Calculated properties

AlMn3C [Pm-3m] (without spin polarization) was studied in DFT (PBEsol), where its electronic DOS in a window of about ±0.4 eV centered on the Fermi energy equals 1.552 states/eV per atom.

Within PW91, rock-salt TiC [Fm-3m] (biaxial ε∥ = +1.5%, (001) plane) is found to have an electronic DOS in a window of about ±0.2 eV centered on the Fermi energy of 0.149 states/eV per atom.

Within DFT (PBEsol), PdPtSi2 [Pmn2_1] is found to have an electronic DOS in a window of about ±0.2 eV centered on the Fermi energy of 0.244 states/eV per atom.

In the lab, unstrained BaTiO3 (Pm-3m) shows a volume of 12.87 Å³/atom (diffraction). Within DFT (r2SCAN), cubic BaTiO3 [Pm-3m] (-0.5% uniaxial strain along [110]) is found to have a mean atomic volume of 12.7 Å3/atom.